Formula	Symmetry	Case	Method	Remark	Result	measured
HfVSe$_{4}$	-	nanosheet	LDA	-	net magnetic moment μ 0.16 μ_B/atom	-
MnPdPtNi	Pmmm	-	GGA-PBE	-	net magnetic moment μ 1.21 μ_B/atom	-
monoclinic Li$_{4}$YTaO$_{6}$	C2	-	GGA-PBEsol	-	cell volume per atom 10.1 Å³/atom	-
vacancy-ordered double perovskite Cs$_{2}$SnCl$_{6}$	-	-	GGA-PBEsol	-	cell volume per atom 30.9 Å³/atom	volume = 30.97 Å³/atom (diffraction)
trigonal MnFe$_{5}$	P-3m1	-0.75% isotropic strain within the (0001) plane	GGA-PBEsol	-	net magnetic moment μ 1.88 μ_B/atom	-
bcc Mo	-	-	GGA-PBE	-	elastic stiffness c44 101.9 GPa	C44 = 110 GPa (bcc, single crystal, 298 K)
CoPtNi2	P2/m	-	GGA-PBE	-	near-Fermi-level density of states (DOS, window half-width ≈ 0.2 eV) 1.270 states/eV per atom; ⟨v$_{F}$⟩ 2.630 10⁵ m/s; electron spin polarization in an energy window around E$_{F}$ -69.14 %; highest spin magnetic moment among all atomic sites 1.758 μB	-
orthorhombic RuCo	Cmmm	-	optB88-vdW	-	near-Fermi-level density of states (DOS, window half-width ≈ 0.2 eV) 1.664 states/eV per atom; ⟨v$_{F}$⟩ 3.262 10⁵ m/s; electron spin polarization in an energy window around E$_{F}$ -22.55 %; highest spin magnetic moment among all atomic sites 1.619 μB	-
orthorhombic ordered Ga$_{0.5}$Al$_{0.5}$N	Pmc2$_{1}$	-	GGA-PBEsol	-	theoretical minimum direct energy gap 2.963 eV	-
defect chalcopyrite ZnGa$_{2}$S$_{4}$	I-4	-	rev-vdW-DF2	-	theoretical energy band gap 2.26 eV	-
trigonal Pb$_{2}$SnNb$_{3}$O$_{9}$	P-3m1	-	GGA-PBE	doubtful: it includes the strain energy of another functional's geometry	formation enthalpy -2.10 eV/atom	-
LiLaSn2O6	Pmm2	-	LDA	-	effective mass of electrons 0.24 m_0	-
trigonal Al$_{5}$BAs$_{6}$	P3m1	-	MACE-MPA-0 (machine-learned potential)	-	lowest ω$_{opt}$(Γ) (< 0 if imaginary) 40.54 cm-1	-
monoclinic BeZn$_{3}$Te$_{4}$	Pm	-	HSE06@PBE	-	theoretical energy band gap 2.41 eV	-
orthorhombic ordered W$_{0.5}$Mo$_{0.5}$	Cmmm	+0.8% [001] uniaxial strain	AM05	without LO-TO splitting	maximum zone-center phonon frequency (no LO-TO splitting) 253 cm-1	-
tetragonal TiIn	P4/mmm	-	GGA-PBEsol	doubtful: it includes the strain energy of another functional's geometry	energy relative to the CuPt-type phase -164.9 meV atom⁻¹	-
AgSbS2	R3m	-	GGA-PBEsol	-	cell volume per atom 24.7 Å³/atom	AgSbS2 (C2/c): volume = 23.17 Å³/atom (diffraction)
TaVNbCN2	Amm2	-1.5% biaxial strain in the (010) plane	GGA-PBEsol	-	cell volume per atom 10.5 Å³/atom	-
monoclinic IrCo$_{2}$	C2/c	-1.5% isotropic strain within the (001) plane	MACE-MPA-0 (machine-learned potential)	-	strain energy per atom 8.959 meV atom⁻¹; mean in-plane stress σ$_{∥}$ (positive = tensile) -8.179 GPa	-
orthorhombic CrNbO$_{4}$	Pmn2$_{1}$	-	GGA-PBEsol	-	bulk elastic modulus 90 GPa	CrNbO4 (alloy, P42/mnm): bulk modulus = 180 GPa
cubic Co$_{2}$AgSn	Fm-3m	-	GGA-PBEsol	not the ground state	near-Fermi-level density of states (DOS, window half-width ≈ 0.2 eV) 1.390 states/eV per atom; ⟨v$_{F}$⟩ 2.560 10⁵ m/s; electron spin polarization in an energy window around E$_{F}$ -65.85 %; highest spin magnetic moment among all atomic sites 1.116 μB	-
hexagonal MgY$_{2}$Te$_{4}$	P-6m2	-1% isotropic strain within the (0001) plane	GGA-PBE	without LO-TO splitting	maximum zone-center phonon frequency (no LO-TO splitting) 233 cm-1	-
LiGe2N3	Cmc21	on the lattice of LiSi2N3	GGA-PBEsol	-	lowest ω$_{opt}$(Γ) (< 0 if imaginary) 157.3 cm-1; orientationally averaged electronic relative permittivity ε$_{r}$,∞ 5.045; mean long-wavelength refractive index 2.246	-
hexagonal ordered In$_{0.5}$Ga$_{0.5}$S	P-6m2	at 1 gigapascals	r²SCAN+D3(BJ)-ATM	-	cell volume per atom 23.4 Å³/atom	-